{"formula": "orthorhombic SmIrSb", "sg": "Pnma", "xc": "r²SCAN", "shear modulus of elasticity [GPa]": 53.3, "Young's modulus [GPa]": 141, "Poisson's ratio (μ)": 0.32, "density ρ [g cm⁻³]": 11.7, "K [GPa]": 129, "Ranganathan–Ostoja-Starzewski anisotropy index": 0.34}
{"formula": "Ag2SnAsSe4", "sg": "P1", "xc": "r²SCAN", "C44 [GPa]": 19.7, "C55 [GPa]": 16.5, "C66 [GPa]": 24.0, "C14 [GPa]": 7.7, "C15 [GPa]": 1.6, "C16 [GPa]": 7.1}
{"formula": "monoclinic manganese tungstate (MnWO4)", "sg": "P21/c", "xc": "r²SCAN+U", "largest sphere-integrated spin magnetisation [μB]": 4.15, "energy of the lowest competing magnetic order relative to the lowest altermagnetic order [meV per magnetic atom]": -5.6, "observed": "MnWO4 (P2/c): ordered moment 4.6 μB (for Mn, at a low temperature, by neutron powder diffraction, on a polycrystal)"}
{"formula": "cubic Ta6NiAu", "sg": "Pm-3", "case": "Mössbauer hyperfine parameters of 197Au", "xc": "r²SCAN", "QS(Au) [mm/s]": 0.00}
{"formula": "NaP7", "sg": "I41/acd", "xc": "r²SCAN", "B/G": 1.74, "compressional wave velocity [km s⁻¹]": 3.96, "transverse elastic wave velocity vt [km s⁻¹]": 2.26, "Debye-averaged speed of sound [km s⁻¹]": 2.51, "Debye temperature (ΘD) [K]": 259, "κL,min [W/(m·K)]": 0.57}
{"formula": "tetragonal SrNiGe3", "sg": "I4mm", "xc": "r²SCAN", "mean atomic volume [Å^3/atom]": 19.0}
{"formula": "orthorhombic BaZr2Se4", "sg": "Cmcm", "xc": "r²SCAN+rVV10", "ρλ figure of merit along the worst transport axis [×10⁻¹⁶ Ω m²]": 117}
{"formula": "orthorhombic SrCaMn2O6", "sg": "Cmmm", "xc": "r²SCAN+U", "separation of the two highest valence bands in the VBM spin channel [eV]": 0.00}
{"formula": "trigonal AgZnF6", "sg": "P-31c", "xc": "r²SCAN shifted to the HSE06 gap", "refractive index in the long-wavelength limit": 2.47, "high-frequency dielectric constant": 6.10, "refractive index n (λ = 589 nm)": 2.77, "optical birefringence (λ → ∞)": 0.233, "Δn at 589 nm": 1.299, "energy at which direct absorption first reaches 1 per micrometre [eV]": 1.67}
{"formula": "PdF2", "sg": "P21/c", "xc": "r²SCAN+rVV10 shifted to the HSE06 gap", "refractive index at 589 nm normal to the bc plane": 2.03, "refractive index at 589 nm for light polarized along b": 2.07, "c-axis refractive index at 589 nm": 2.39}
{"formula": "TlAuH2Cl8", "sg": "P-1", "xc": "HSE", "calculated direct band gap [eV]": 2.91, "calculated band gap in the presence of spin-orbit coupling [eV]": 2.90, "calculated smallest same-k valence-to-conduction gap with SOC [eV]": 2.93}
{"formula": "triclinic lanthanum hypophosphite (La(H2PO2)3)", "sg": "P-1", "xc": "HSE", "calculated direct band gap [eV]": 7.00, "calculated band gap in the presence of spin-orbit coupling [eV]": 6.94}